First-principles data

Compound & Symmetry & System & Functional & Remark & Result & expt. \\
\hline
AlVO4 & I41/amd & on the lattice of ScVO4 & HSE06 hybrid DFT & - & calculated bandgap energy 4.09 eV & - \\
Ti3CoPd2Ge3 & Amm2, no. 38 & - & DFT (PBEsol) & - & volume 14.6 A^3/atom & - \\
L10 NiFe & - & shear strain of +4.5% between the [001] and [110] directions & r2SCAN meta-GGA & - & DOS near EF (about ±0.2 eV) 0.605 states/eV per atom; mean magnitude of the group velocity on the Fermi surface 5.191 10⁵ m/s; degree of spin polarisation around EF -55.77 %; maximum local spin moment 2.957 μ_B; energy relative to the unstrained structure 7.982 meV atom⁻¹; σ_shear 5.232 GPa & unstrained Fe0.5Ni0.5 (alloy, Fm-3m): ordered moment 2.6 μB (for Fe, neutron diffraction and magnetometry) \\
COS & R3m, no. 160 & under an applied pressure of 0.5 GPa & QSGW & - & calculated bandgap energy 9.25 eV & - \\
NiAs-type AlAs & P63/mmc & +2% biaxial strain in the (0001) plane & r2SCAN+D3(BJ) & - & DOS near EF (about ±0.2 eV) 0.117 states/eV per atom; energy relative to the unstrained structure 8.363 meV atom⁻¹; average in-plane normal stress (+ tensile, − compressive) 3.822 GPa & - \\
Y2Co5P2 & P4/mmm, no. 123 & ε_biax = -1.5% in the (001) plane & r2SCAN meta-GGA & - & DOS near EF (about ±0.2 eV) 0.430 states/eV per atom; degree of spin polarisation around EF 6.45 %; maximum local spin moment 1.323 μ_B & - \\
Ca3Ag3As2Sb & P-62m, no. 189 & - & MACE-MPA-0 (machine-learned potential) & - & K0 57 GPa & - \\
Pd5Si2 & C2/c, no. 15 & under an applied pressure of 8 GPa & r2SCAN meta-GGA & - & lattice parameter a 12.67 Å; lattice constant b 5.837 Å; c 5.384 Å; ρ 9.886 g/cm^3; average nearest-neighbor distance 2.344 Å; distance from silicon to the closest atom in its first coordination shell 2.335 Å & - \\
LaYSi2O7 & C2/c & C2 order with 33% unlike pairs & WC & - & me* 0.59 m_e & - \\
alpha-Sr2VO4 & - & ε_biax = +1.5% in the (001) plane & r2SCAN meta-GGA & - & calculated bandgap energy 0.00 eV & Sr2VO4 (I4/mmm): band gap 0.2 eV (film, optical conductivity) \\
ZrAgGe & I4/mmm, no. 139 & - & DFT (PBEsol) & - & volume 17.9 A^3/atom & - \\
thiourea (CH4N2S) phase VI & - & under an applied pressure of 1 GPa & HSE06+D3 & - & calculated bandgap energy 4.46 eV & - \\
ZrRuSi & P-62m & - & r2SCAN meta-GGA & - & reflectivity R(λ = 589 nm) 54.00 %; index of refraction n for 589 nm light 4.288; k at 589 nm 3.054; index of refraction n for 193 nm light 1.772; k at 193 nm 1.797 & - \\
PbLaAlS4 & P21/m, no. 11 & using the BaLaAlS4 cell parameters & HSE06 hybrid DFT & - & calculated minimum vertical band gap 3.291 eV & - \\
RhCo7 & Fm-3m & +1.5% biaxial strain in the (001) plane & r2SCAN meta-GGA & - & calculated bandgap energy 0.00 eV & - \\
Pt2NiSn & P4/mmm, no. 123 & - & DFT (PBEsol) & - & frequency of the lowest Γ-point optical mode (negative values denote imaginary frequencies) 77.25 cm^-1 & - \\
Cs2CrClBr5 & I4mm, no. 107 & (001)-plane biaxial strain: +2.4%, cell clamped out of plane & AM05 & - & magnetic moment 0.25 μB per atom & - \\
W & Pm-3n & +1% uniaxial strain along [111] & EAM (force field) & - & energy relative to the unstrained structure 1.183 meV atom⁻¹; uniaxial stress σ (positive in tension) 2.534 GPa & - \\
Ba2IrCuAl4 & Amm2, no. 38 & ε_biax = -1.2% in the (100) plane & r2SCAN meta-GGA & - & DOS near EF (about ±0.2 eV) 0.487 states/eV per atom; energy relative to the unstrained structure 2.545 meV atom⁻¹; average in-plane normal stress (+ tensile, − compressive) -1.339 GPa & - \\
ordered SnS0.5Te1.5 & P-3m1, no. 164 & - & rev-vdW-DF2 & - & DOS near EF (about ±0.4 eV) 0.522 states/eV per atom & - \\
Y4Zn4AlPb & P4/m, no. 83 & ε_biax = -1.6% in the (100) plane & r2SCAN meta-GGA & - & DOS near EF (about ±0.2 eV) 0.547 states/eV per atom; energy relative to the unstrained structure 5.429 meV atom⁻¹; average in-plane normal stress (+ tensile, − compressive) -2.448 GPa & - \\
CsKOsO4 & I-4, no. 82 & using the CsRbOsO4 cell parameters & SOGGA11-X & - & calculated bandgap energy 4.42 eV & - \\
CH6F6N3As & R-3m & - & rVV10 & - & volume 9.6 A^3/atom & - \\
VRuCu2 & P4/mmm, no. 123 & - & TM & - & magnetic moment 0.20 μB per atom & - \\
β-InSe & - & under an applied pressure of 0.5 GPa & DFT-LDA & - & frequency of the lowest Γ-point optical mode (negative values denote imaginary frequencies) 21.75 cm^-1 & - \\
Zr3Zn4Si2 & P-62m, no. 189 & - & OFR2 & - & DOS near EF (about ±0.2 eV) 0.688 states/eV per atom & - \\
V3Hf4Ga & Pmmm, no. 47 & - & HISS & - & magnetic moment 1.00 μB per atom & - \\
FeRhPdMn & I-4m2, no. 119 & under an applied pressure of 3 GPa & PBEsol+DMFT & - & largest screened d-shell local moment in the paramagnetic phase 3.585 μ_B; largest instantaneous d-electron local moment 3.750 μ_B & - \\
Ag8Al2P & C2/m, no. 12 & - & MS1 & doubtful: it includes the strain energy of another functional's geometry & formation energy per atom 0.00 eV/atom & - \\
cubic antiperovskite Ca3GeO & Pm-3m, no. 221 & under an applied pressure of 4 GPa & B3LYP & - & E_onset (α = 10 μm⁻¹) 1.417 eV; reflectivity R(λ = 589 nm) 33.50 %; index of refraction n for 589 nm light 3.334; k at 589 nm 1.127; index of refraction n for 193 nm light 1.176; k at 193 nm 2.006 & - \\
Rb3ErV2O8 & P-3m1, no. 164 & - & PBEsol0 & not the ground state & maximum local spin moment 2.967 μ_B & - \\
Ga7AlAs2Sb6 & Pm, no. 6 & ε_biax = +0.8% in the (001) plane & r2SCAN meta-GGA & - & energy relative to the unstrained structure 0.927 meV atom⁻¹; average in-plane normal stress (+ tensile, − compressive) 0.733 GPa & - \\